DFT results

formula & symmetry & case & method & remark & result & observed \\
\hline
Mg3MnTe4 & P-4m2 & - & DFT-PBE & - & calculated largest E$_{g}$ near the Fermi energy 1.785 eV; calculated highest occupied to lowest unoccupied eigenvalue gap 1.785 eV & - \\
CuInO$_{2}$ & C2/m & at a (11$\bar{2}$0) biaxial strain of +0.75% & DFT (LDA) & - & calculated largest E$_{g}$ near the Fermi energy 0.356 eV; calculated highest occupied to lowest unoccupied eigenvalue gap 0.356 eV & - \\
CdZnSSe & P3m1 & - & PBE0 & - & calculated largest E$_{g}$ near the Fermi energy 2.417 eV; calculated highest occupied to lowest unoccupied eigenvalue gap 2.417 eV & Cd0.5Zn0.5S0.5Se0.5 (wurtzite, P63mc): band gap 2.43 eV (film, 300 K, optical transmission) \\
spinel CdAl$_{2}$S$_{4}$ & - & neutral Cd vacancy (VCd), supercell size: 28 atoms & DFT (LDA) & doubtful: the moment doesn't fit the electron count, so bands are partly filled on this k-mesh & calculated largest E$_{g}$ near the Fermi energy 2.292 eV; calculated highest occupied to lowest unoccupied eigenvalue gap 0.000 eV & undoped CdAl2S4 (tetragonal, I-4): band gap 4.2 eV (approximate) \\
ordered Mg$_{0.75}$Zn$_{0.25}$O & Cmmm & neutral Mg vacancy (VMg) (site 1 of 2), supercell size: 32 atoms & DFT (r2SCAN) & - & calculated largest E$_{g}$ near the Fermi energy 3.826 eV; calculated highest occupied to lowest unoccupied eigenvalue gap 0.000 eV & - \\
ordered In$_{0.25}$Ga$_{0.75}$Se$_{0.25}$S$_{0.75}$ & P3m1 & neutral Se vacancy (VSe), supercell size: 32 atoms & PBE+D3(BJ) & - & calculated largest E$_{g}$ near the Fermi energy 0.404 eV; calculated highest occupied to lowest unoccupied eigenvalue gap 0.404 eV & - \\
MgZn$_{5}$O$_{6}$ & Cm & - & HSE06@PBE & - & calculated largest E$_{g}$ near the Fermi energy 2.942 eV; calculated highest occupied to lowest unoccupied eigenvalue gap 2.942 eV & - \\
ZnS & I$\bar{4}$m2 & neutral S vacancy (VS), 32-atom supercell at -1.2% (001) epitaxial strain & PBE0@PBE & - & calculated largest E$_{g}$ near the Fermi energy 3.394 eV; calculated highest occupied to lowest unoccupied eigenvalue gap 3.394 eV & undoped ZnS (F-43m): band gap 3.7 eV (295 K, optical transmission) \\
Bi$_{2}$Sb$_{4}$Te$_{9}$ & - & ultrathin sheet & DFT (LDA) & - & calculated largest E$_{g}$ near the Fermi energy 0.623 eV; calculated highest occupied to lowest unoccupied eigenvalue gap 0.623 eV & - \\
KBiTe$_{2}$ & R$\bar{3}$m & As substitutional on Te (AsTe), doped at 1 in 14, biaxially strained by -0.8% in the (0001) plane & hybrid DFT (HSE06) & - & calculated largest E$_{g}$ near the Fermi energy 1.201 eV; calculated highest occupied to lowest unoccupied eigenvalue gap 0.280 eV; total magnetization of the cell 1 μ_B; maximum local spin moment 0.188 μ_B & - \\
ordered K$_{0.5}$Na$_{0.5}$MgAs & P4mm & - & DFT-PBE & - & calculated largest E$_{g}$ near the Fermi energy 1.021 eV; calculated highest occupied to lowest unoccupied eigenvalue gap 1.021 eV & - \\
Al$_{2}$S$_{3}$ & R$\bar{3}$c & neutral S vacancy (VS), supercell size: 40 atoms & HSEsol & - & calculated largest E$_{g}$ near the Fermi energy 2.648 eV; calculated highest occupied to lowest unoccupied eigenvalue gap 2.648 eV & undoped Al2S3 (P61): band gap 4.1 eV \\
ordered RbBr$_{0.5}$I$_{0.5}$ & P4/mmm & - & HSE03 & - & calculated largest E$_{g}$ near the Fermi energy 4.868 eV; calculated highest occupied to lowest unoccupied eigenvalue gap 4.868 eV & - \\
ordered CdS$_{0.5}$Se$_{0.5}$ & P$\bar{4}$m2 & P substitutional on S (PS), sublattice concentration 1/8 & r2SCAN+D3(BJ) & - & calculated largest E$_{g}$ near the Fermi energy 1.097 eV; calculated highest occupied to lowest unoccupied eigenvalue gap 0.000 eV & - \\
CdMnTe$_{2}$ & Cm & - & DFT-PBEsol & - & calculated largest E$_{g}$ near the Fermi energy 0.933 eV; calculated highest occupied to lowest unoccupied eigenvalue gap 0.933 eV & CdMnTe2 (alloy, F-43m): band gap 2.2 eV (293 K, optical absorption edge) \\
Bi2O2Se & I4/mmm & - & DFT (LDA) & - & calculated largest E$_{g}$ near the Fermi energy 0.310 eV; calculated highest occupied to lowest unoccupied eigenvalue gap 0.310 eV & - \\
TiSiC$_{2}$ & R3m & neutral C interstitial (C$_{i}$), supercell size: 28 atoms & DFT (LDA) & - & calculated largest E$_{g}$ near the Fermi energy 0.465 eV; calculated highest occupied to lowest unoccupied eigenvalue gap 0.465 eV & - \\
Cs$_{2}$Tl$_{2}$Cl$_{3}$F$_{3}$ & R3m & neutral Cs vacancy (VCs) (12-fold site), supercell size: 30 atoms & DFT-PBE & doubtful: the moment doesn't fit the electron count, so bands are partly filled on this k-mesh & calculated largest E$_{g}$ near the Fermi energy 1.882 eV; calculated highest occupied to lowest unoccupied eigenvalue gap 0.000 eV & - \\
ordered Ge$_{0.875}$Si$_{0.125}$ & Amm2 & neutral Ge-on-Si antisite defect (GeSi), supercell size: 32 atoms & HSE06@PBE & - & calculated largest E$_{g}$ near the Fermi energy 0.711 eV; calculated highest occupied to lowest unoccupied eigenvalue gap 0.711 eV & - \\
Ge$_{7}$Si$_{5}$ & R3 & Al substitutional on Si (AlSi) (site 1 of 5), sublattice concentration 1/10 & DFT (r2SCAN) & - & calculated largest E$_{g}$ near the Fermi energy 0.293 eV; calculated highest occupied to lowest unoccupied eigenvalue gap 0.000 eV & - \\
GeSb2Se4 & - & Te substituting for Se (site 4 of 4) in a sheet, 1 in 16 & HSE06@PBE & doubtful: the step to a band edge, which was taken from another method's bands, may not hold here & calculated largest E$_{g}$ near the Fermi energy 0.540 eV; calculated highest occupied to lowest unoccupied eigenvalue gap 0.540 eV & - \\
ordered Ga$_{0.5}$Al$_{1.5}$O$_{3}$ & R3 & - & PBE+D3 & - & calculated largest E$_{g}$ near the Fermi energy 4.481 eV; calculated highest occupied to lowest unoccupied eigenvalue gap 4.481 eV & Ga0.5Al1.5O3 (alloy, R-3c): band gap 7.88 eV (film, XPS energy-loss onset) \\
HfZrO4 & P-4m2 & neutral Zr interstitial, under -1% of biaxial strain in the (001) plane, 24-atom cell & DFT (LDA) & - & calculated largest E$_{g}$ near the Fermi energy 1.887 eV; calculated highest occupied to lowest unoccupied eigenvalue gap 1.057 eV & - \\
Sc$_{4}$In$_{3}$N$_{7}$ & C2/m & neutral Sc-on-In antisite defect (ScIn) (site 2 of 2), supercell size: 28 atoms & B3LYP & - & calculated largest E$_{g}$ near the Fermi energy 2.731 eV; calculated highest occupied to lowest unoccupied eigenvalue gap 2.731 eV & - \\
BaB$_{2}$S$_{4}$ & Cc & neutral B interstitial (B$_{i}$), supercell size: 28 atoms & HSE06@PBE & doubtful & calculated largest E$_{g}$ near the Fermi energy 1.414 eV & - \\
SiO$_{2}$ & Ima2 & - & PBE+D3(BJ) & - & calculated largest E$_{g}$ near the Fermi energy 6.688 eV; calculated highest occupied to lowest unoccupied eigenvalue gap 6.688 eV & SiO2 (phase not stated): band gap 9.0 eV (indirect) \\
BiTeCl & P6$_{3}$mc & at a (0001) biaxial strain of -1%, indices referred to the ordered structure's axes & hybrid DFT (HSE06) & - & calculated largest E$_{g}$ near the Fermi energy 1.828 eV; calculated highest occupied to lowest unoccupied eigenvalue gap 1.828 eV & BiTeCl (P63mc): band gap 0.77 eV (an absorption edge that doping may raise slightly, at 5 K, by infrared transmission, on thin flakes) \\
Ga3AlAs4 & Amm2 & - & HSE06@PBE & - & calculated largest E$_{g}$ near the Fermi energy 1.145 eV; calculated highest occupied to lowest unoccupied eigenvalue gap 1.145 eV & Ga0.75Al0.25As (alloy, F-43m): band gap 1.81 eV (film, 300 K, direct, reflectivity) \\
ordered MoS$_{0.5}$Se$_{1.5}$ & P3m1 & - & hybrid DFT (HSE06) & - & calculated largest E$_{g}$ near the Fermi energy 1.184 eV; calculated highest occupied to lowest unoccupied eigenvalue gap 1.184 eV & - \\
SnSi4 & C2/m & - & r2SCAN0 & - & calculated largest E$_{g}$ near the Fermi energy 1.519 eV & - \\
Hg$_{4}$GaVO$_{8}$ & F222 & neutral Cu interstitial (Cu$_{i}$), supercell size: 28 atoms & DFT-PBEsol & - & calculated largest E$_{g}$ near the Fermi energy 0.553 eV; calculated highest occupied to lowest unoccupied eigenvalue gap 0.000 eV & - \\
SnSiO4 & I41/amd & neutral Sn vacancy, 36-atom cell & DFT-PBE & doubtful & calculated largest E$_{g}$ near the Fermi energy 1.261 eV & - \\